Simulation summary

monoclinic Cu₂NiSiO₄ in P2/m, +1.6% uniaxial strain along [001], other dimensions held / HLE17 / calculated VBM–CBM gap 1.6 eV
orthorhombic SrSn₂ in Pnma / PET-OMAD-S (machine-learned potential) / cell volume per atom 31 Å3/atom
orthorhombic CsLi₂As in Pmmn / r2SCAN / calculated VBM–CBM gap 1.1 eV
zinc-blende BeS in F-43m, +1.5% biaxial strain in the (001) plane / PBEsol / cell volume per atom 14 Å3/atom
Nb10CoRh in C2/m, -1.5% biaxial strain in the (100) plane / PBEsol / maximum first-shell bond length around cobalt 2.802 Å / out-of-plane strain ε_⊥ for the (100) orientation 1.676 %
fluorite-type cobalt disilicide in Fm-3m / LDA / E_f -0.5 eV per atom [measured: formation enthalpy -98.7 kJ/mol (powder, 298 K, Knudsen effusion mass spectrometry)]
hexagonal Zr₃Ga in P6₃/mmc / PBEsol (remark: without LO-TO splitting) / highest optical phonon frequency at Γ 227 cm^-1
monoclinic ordered CaSe₀.₂S₀.₆Te₀.₂ in Cm / r2SCAN / m_h* (harmonic average over directions) 0.521 m0
cubic Ar (argon) in Pm-3n, at 3 GPa / HSE06+D3 / cell volume per atom 29 Å3/atom
Ta4WCr in P4/mmm / optB86b-vdW+SOC / mean density of states in a window of roughly ±0.2 eV centred on E_F 1.064 states/eV per atom
SnPtS3Se in C2/m / PBEsol / lowest q = 0 optical phonon frequency ν_opt (minus sign if imaginary) 67.02 cm^-1
beta-germanium(IV) nitride in P6₃/m, +3.6% shear strain between [1-100] and [11-20] / LDA / average ε_∞ 5.001 / polarization-averaged long-wavelength refractive index 2.236 [measured: unstrained Ge3N4 (Fd-3m): refractive index 2.4 (Brillouin scattering combined with laser ultrasonics)]
triclinic ordered HfTeSe₂.₅S₁.₅ in P1 / rVV10 / conduction-band effective mass 0.14 m0
tetragonal Cs₂MoOF₅ in I4mm / PBEsol (remark: without LO-TO splitting) / highest optical phonon frequency at Γ 936 cm^-1
trigonal V₃Mo₃Al₂C₄ in P3m1 / r2SCAN / cell volume per atom 12 Å3/atom
tetragonal CaYIr₂ in P4/mmm / r2SCAN / mean density of states in a window of roughly ±0.2 eV centred on E_F 0.470 states/eV per atom
hexagonal Ti₂VAlC₂ in P6₃mc / PBEsol / calculated VBM–CBM gap 0.0 eV
rhombohedral Se₄O₉ in R-3, -2% biaxial strain in the (0001) plane / r2SCAN+D3(BJ)-ATM / cell volume per atom 12 Å3/atom
orthorhombic Fe₄BiAs in Imma / PBEsol+DMFT / long-time d-shell moment in the paramagnet (maximum over sites) 2.520 μ_B / max. instantaneous d moment 2.726 μ_B
trigonal Ti₂S in P-3m1 / LDA / calculated VBM–CBM gap 0.0 eV [measured: Ti2S (Pnnm): band gap 0 eV (metallic, no gap)]
orthorhombic Y₂Cu₂Zn in Immm / PBEsol / compression modulus 82 GPa
orthorhombic CsRb₃TeHI in Imm2, +4.5% shear strain between [100] and [010] / PBEsol (remark: without LO-TO splitting) / highest optical phonon frequency at Γ 697 cm^-1
cubic ZrIrAgAl in F-43m / HSE06 / calculated VBM–CBM gap 0.0 eV
hexagonal HfPtZn₄ in P6/mmm / PBEsol / ρ(300 K) 16 μΩ·cm
monoclinic ordered In₀.₂₅Ga₀.₇₅Te₀.₂₅Se₀.₂₅S₀.₅ in Cm / rVV10 (remark: doubtful: the gap is so narrow that the bands may be inverted) / conduction-band effective mass 0.10 m0
BaLaGa2Ge2 in P-3m1 / PBEsol / bulk resistivity × MFP, basal plane 20.07 10⁻¹⁶ Ω m² / ρ_0 × λ (∥ c) 23.82 10⁻¹⁶ Ω m² / Poisson's ratio (Hill) 0.195 / longitudinal wave speed c_L in a polycrystal 4.291 km s⁻¹ / polycrystalline shear wave velocity 2.642 km s⁻¹ / Debye temperature from elastic wave velocities 297.7 K
orthorhombic ordered In₀.₅Ga₀.₅P₀.₇₅As₀.₂₅ in Cmm2 / PBEsol / E_f -0.3 eV per atom
TaGa2Co in F222 / MGGAC / mean density of states in a window of roughly ±0.4 eV centred on E_F 0.666 states/eV per atom
rhombohedral ordered TlGaS₀.₅Se₁.₅ in R3m / r2SCAN / calculated smallest direct gap 0.396 eV
trigonal ordered In₀.₂₅Ga₀.₇₅P₀.₇₅Sb₀.₂₅ in P3m1 / AM05 / lowest q = 0 optical phonon frequency ν_opt (minus sign if imaginary) 43.71 cm^-1
tetragonal V₄Pd in I4/mmm / r2SCAN / cell volume per atom 14 Å3/atom
tetragonal Sc₆CoNi₃Zn₂ in I4mm / MACE-MPA-0 (machine-learned potential) / lowest q = 0 optical phonon frequency ν_opt (minus sign if imaginary) 69.14 cm^-1